Computed values

Compound & Space group & System & Theory & Remark & Result & measured \\
\hline
monoclinic Ti$_{2}$N$_{2}$ICl & P2/c & - & r2SCAN+rVV10 & - & bulk modulus 42 GPa & - \\
tetragonal AgMoF$_{4}$ & I4$_{1}$md & - & r2SCAN+U & - & density 5.07 g/cm³; energy above competing phases 65 meV/atom & - \\
YAuIn & P-62m & - & r2SCAN & - & density 9.74 g/cm³; cohesive energy 4.18 eV/atom; states at Fermi level 0.34 per eV per atom & - \\
BaRhO3 & Cmcm & - & r2SCAN & the magnetic order is undecided & magnetic moment 0.20 μB per atom & - \\
cubic Cs$_{2}$HgZnF$_{6}$ & Fm-3m & - & r2SCAN & - & volume 16.9 Å³ per atom & - \\
orthorhombic SrCaRhH$_{5}$ & Imm2 & - & r2SCAN & - & formation energy -0.66 eV per atom & - \\
Heusler Co$_{2}$TaAl & - & compare: mixture & LDA & - & volume in LDA 12.36 Å³ per atom; formation energy in LDA -0.493 eV per atom; largest moment on an atom in LDA 0.68 μB & - \\
YVO3 & Pnma & - & r2SCAN+U & - & density 5.53 g/cm³; energy above competing phases -51 meV/atom & - \\
Rb2La3AsS4 & R-3m & gap: HSE06, wavelength: 589, thickness: 500 & r2SCAN+rVV10 with independent particles and HSE06's gap, at long wavelengths & - & long-wave refractive index by independent particles 2.42; long-wave birefringence by independent particles 0.147 & - \\
antifluorite silver telluride & Fm-3m & - & PBE & - & volume 25.5 Å³ per atom & Ag2Te (P21/c): volume = 22.61 Å³/atom (diffraction) \\
orthorhombic CoGaS$_{3}$ & Cmc2$_{1}$ & - & r2SCAN+rVV10 & - & formation energy -0.59 eV per atom & - \\
hexagonal zirconium trifluoride & P6$_{3}$/mcm & - & r2SCAN+rVV10 & - & formation energy -3.45 eV per atom & ZrF3 (phase not stated): formation enthalpy = -1441.6 kJ/mol \\
monoclinic (ICl$_{3}$O)(Cl$_{2}$) & Cm & - & HSE06+D3 & - & magnetic moment 0.00 μB per atom & - \\
orthorhombic Sr$_{2}$ThO$_{4}$ & Pbam & compare: mixture & PBEsol against the same mixture & - & energy in PBEsol above the mixture of its competing phases 31 meV per atom & - \\
tetragonal Ba$_{4}$CrF$_{10}$ & I4 & - & r2SCAN+U & - & formation energy -3.84 eV per atom & - \\
monoclinic RbAu$_{2}$Br$_{6}$Cl & Cc & - & r2SCAN+rVV10 & - & magnetic moment 0.00 μB per atom & - \\
antifluorite rubidium telluride & - & - & PBE & - & volume 53.0 Å³ per atom & - \\
triclinic LiGdCuI$_{5}$ & P-1 & - & r2SCAN & the magnetic order is undecided & magnetic moment 0.88 μB per atom & - \\
monoclinic Cs$_{4}$Ag$_{2}$Te$_{3}$ & C2/c & - & r2SCAN & - & formation energy -0.90 eV per atom & - \\
monoclinic SbPO$_{2}$F$_{4}$ & C2 & - & r2SCAN+D4 & - & formation energy -2.48 eV per atom & - \\
hexagonal sodium zinc antimonide & P6$_{3}$mc & - & HSE06 & - & calculated band gap 0.61 eV & - \\
monoclinic KHg$_{5}$Cl$_{11}$ & C2/m & - & r2SCAN+D3 & - & density 5.16 g/cm³; energy above competing phases 0 meV/atom & - \\
monoclinic KCo$_{2}$O$_{4}$ & P2$_{1}$/m & - & r2SCAN+U & - & largest atomic moment 1.05 μB; magnetisation 0.00 T; lead of parallel spins over the best other order -21 meV per magnetic atom & - \\
triclinic Al$_{3}$CrO$_{6}$ & P-1 & - & r2SCAN+U & - & volume 8.8 Å³ per atom & - \\
monoclinic Cr$_{7}$Mo$_{2}$N$_{10}$ & P2/m & - & r2SCAN & - & volume 9.4 Å³ per atom & - \\
orthorhombic NbRhSb & Pnma & - & PBE & - & volume 18.0 Å³ per atom & - \\
Ba4Fe3CrO8 & P-4 & - & r2SCAN & - & volume 15.4 Å³ per atom & - \\
tetragonal Mn$_{2}$Au & I4/mmm & transition: Néel & PBE force theorem, mean field & - & mean-field Néel temperature by the force theorem 1784 K & - \\
Cs2ThCl6 & P-3m1 & - & r2SCAN & - & volume 34.3 Å³ per atom & volume = 33.68 Å³/atom (diffraction) \\
monoclinic Al$_{2}$ZrTe$_{6}$ & Pm & - & HSE06 & - & calculated band gap 0.00 eV & - \\
EuPdSb & Pnma & - & PBE & - & magnetic moment 0.00 μB per atom & - \\
BaSrFe4O8 & P-31m & - & PBE & - & magnetic moment 0.00 μB per atom & - \\